niobium monoarsenide(100) surface in I41md, film 6.9 angstroms in thickness; DFT-PBEsol; mean distance to the nearest neighbour 2.540 Å; distance between the film's outermost nuclei 5.532 Å; shortest distance between two atoms 2.465 Å
BST 50/50 in I4mm, neutral Ti monovacancy (VTi), simulation box of 30 atoms; DFT-PBEsol (remark: doubtful: the moment doesn't fit the electron count, so bands are partly filled on this k-mesh); calculated widest gap near the Fermi level 1.611 eV; calculated gap between filled and empty levels 0.000 eV; vs experimental value: BaSrTi2O6 (alloy, Pm-3m): band gap = 3.46 eV (film, optical absorption edge)
Hf3WO8 in P-4m2; DFT (LDA); density of states within about 0.4 eV of the Fermi level 0.313 states/eV per atom
CdHgTeSe in Pm; MACE-MPA-0 (machine-learned potential); energy of mixing from CdHgTe2 and CdHgSe2 in the P3m1 structure 6.129 meV/atom
SnSi3O8 in Cmmm, N atom occupying an O lattice site (NO) (next to 2 Si and 1 Sn), doped with 6.25% nitrogen; DFT (LDA); net spin moment of the cell 1 μB
Al2Si2O7(001) surface in C2/c, film 4.4 angstroms in thickness; DFT-PBEsol; electron affinity 2.50 eV
NaBiO2 in C2/c, (001) surface, 7.2 Å film; DFT-PBEsol; calculated band gap 1.28 eV
Sn2Si3Ge5 in Cm, neutral Ge monovacancy (VGe) (site 5 of 5), supercell size: 30 atoms, reference: pure elements; MACE-MPA-0 (machine-learned potential); formation energy 0.98 eV
Ti2Sn in P63/mmc, (11-20) surface, 9.4 Å film; DFT (LDA); density of states within about 0.2 eV of the Fermi level 0.953 states/eV per atom
CuIn2O4 in I41/amd; HSE03; largest spin moment on one atom 0.668 μB
CdGeBrCl5, atomically thin sheet; DFT-PBEsol (remark: doubtful); hole mass (harmonic mean over directions) 2.992 m_e
SnSiO4 in C2221, neutral Sn vacancy, 24-atom cell, from the pure elements; WC (remark: doubtful: it includes the strain energy of another functional's geometry); formation energy 10.63 eV
Mg4ZnO5(001) surface in Immm, film 15.1 angstroms in thickness; DFT-PBE; mean distance to the nearest neighbour 2.079 Å; distance between the film's outermost nuclei 13.48 Å; shortest distance between two atoms 1.999 Å
CaCo2P2 in I4/mmm, neutral antisite P on the Co sublattice (PCo), simulation box of 25 atoms; DFT-r2SCAN (remark: doubtful); net spin moment of the cell 5.891 μB
Li2IrReO6 in R-3; DFT-PBE; shear modulus (Hill average) 88.01 GPa; Young's modulus (Hill average) 223.1 GPa; elastic constant C11 277.0 GPa; elastic constant C12 77.83 GPa
Bi2O2Te in I4/mmm, neutral Bi vacancy, 25-atom cell, from the pure elements; DFT (LDA); formation energy 3.20 eV
Li2GeSe3 in Cc; DFT-PBE; electron effective mass 0.38 electron masses
Hf4Si4P2ICl in I4mm; DFT-PBEsol; volume 17.7 Å³ per atom
CoNiSi in Pnma; DFT (LDA); calculated band gap 0.00 eV
Ag in R-3m, (10-11) surface, 9.8 Å film; DFT-r2SCAN; density of states within about 0.2 eV of the Fermi level 0.263 states/eV per atom
In2GaAlO6 in P-6m2; DFT-PBEsol; lattice constant a 3.290 Å; lattice constant c 11.96 Å
Sn2GeSe6 in P-31m; PBE+D3(BJ); calculated band gap 0.15 eV
MnFe2 in Fmmm; MEAM (force field) (remark: without LO-TO splitting); highest zone-center phonon 247 cm⁻¹
B2 iron rhodium; MS2; density of states within about 0.4 eV of the Fermi level 0.745 states/eV per atom; spin polarisation near the Fermi level -69.44 %; largest spin moment on one atom 3.234 μB; vs experimental value: ordered moment = 3 μB (CsCl structure, for Fe, neutron scattering)
InGa4AlP6 in P3m1, Fe atom occupying a Ga lattice site (FeGa) (site 1 of 4), 1 in every 12 substituted; DFT-r2SCAN; substitution energy 1.53 eV
Bi4SSe5 in Pm; HSE06@PBE; calculated smallest direct gap 0.683 eV
A15 triniobium germanide, Sb atom occupying a Ge lattice site (SbGe), 1 in every 8 substituted; DFT-PBEsol (remark: doubtful); density of states within about 0.4 eV of the Fermi level 0.960 states/eV per atom
iridium(IV) oxide in P42/mnm, neutral O monovacancy (VO), oxygen-rich, 24 atoms/cell; DFT-PBEsol; formation energy 3.59 eV
lithium metagallate in Pna21; SevenNet-l3i5 (machine-learned potential); formation energy -2.03 eV per atom
NaAlGe(100) surface in P4/nmm, film 8.3 angstroms in thickness; DFT-r2SCAN; ionization energy 3.32 eV
SnGeSi in P3m1, Ga atom occupying a Sn lattice site (GaSn) (next to 3 Ge and 1 Si), doped with 12.5% gallium; DFT-PBEsol; density of states within about 0.4 eV of the Fermi level 0.120 states/eV per atom
FeCo7 in P4/mmm; DFT-PBEsol; density of states within about 0.4 eV of the Fermi level 1.142 states/eV per atom; spin polarisation near the Fermi level -52.19 %; largest spin moment on one atom 2.534 μB